Computed values

EAM (force field) predicts that Co1 Fe2 [#164] ((0001)-plane biaxial strain: +3%, cell clamped out of plane) has a lowest optical phonon at the zone centre (negative if imaginary) of 130.8 cm⁻¹.

DFT-LDA gives K3Li2I5 [Imm2] (remark: doubtful: it includes the strain energy of another functional's geometry) a formation energy of -1.60 eV per atom.

GGA-PBEsol predicts that MgZnSSe [R3m] (+3% biaxial strain in the (10-10) plane) has a volume of 23.2 Å³ per atom.

RPA@r²SCAN gives Bi1 Te2 Tl1 [#160] a formation energy of -0.31 eV per atom.

rVV10 predicts that Al1 In1 Se2 Te1 [#8] (ε_biax = +0.8% in the (001) plane) (remark: without LO-TO splitting) has a highest zone-center phonon of 291 cm⁻¹.

r²SCAN gives Ca2 Cu1 O3 [#71] (ε_[001] = +1.5%, uniaxial) (remark: without LO-TO splitting) a highest zone-center phonon of 679 cm⁻¹. In experiments on unstrained Ca2 Cu1 O3 (Immm), the highest zone-centre phonon is 670 cm⁻¹ (powder, FTIR transmission).

HSE gives Be5 Cu1 [#216] a volume of 8.5 Å³ per atom.

MACE-MPA-0 (machine-learned potential) predicts that C1 Hf3 N3 Nb1 [#47] (remark: without LO-TO splitting) has a highest zone-center phonon of 568 cm⁻¹.

HSE06+BSE predicts that Rb1 Sc1 Se2 [#166] has a binding energy of the lowest direct exciton of 0.441 eV.

HSE gives Nb4Cr [R-3m] a lowest optical phonon at the zone centre (negative if imaginary) of 161.4 cm⁻¹.

r²SCAN predicts that MgLi2SnSSe3 [Cm] has a density of 3.587 g/cm³, a mean distance to the nearest neighbour of 2.472 Å, a lattice constant a of 8.136 Å, a lattice constant b of 8.204 Å, a lattice constant c of 7.159 Å and a β of the conventional cell of 124.4 °.

GGA-PBEsol predicts that Al1 B2 Ru2 [#127] (remark: doubtful) has a phonon-limited resistivity at 300 K of 131.8 μΩ cm.

SevenNet-l3i5 (machine-learned potential) gives LaYSc2Sb2 [Imma] a volume of 27.4 Å³ per atom.

GGA-PBEsol predicts that Cu4 Ir1 Rh1 [#123] has a lowest optical phonon at the zone centre (negative if imaginary) of 75.96 cm⁻¹, a resistivity from phonons at 300 K (in the basal plane) of 10.01 μΩ cm, a resistivity from phonons at 300 K (along c) of 25.72 μΩ cm, an electron-phonon coupling constant λ of 0.274 and an electrons' mean free path at 300 K of 6.705 nm.

MACE-MPA-0 (machine-learned potential) predicts that Ag1 Ba1 La1 O4 [#107] has a lowest optical phonon at the zone centre (negative if imaginary) of -67.27 cm⁻¹.

HSE gives Au3 Ba1 Si1 [#221] a theoretical band gap of 0.00 eV.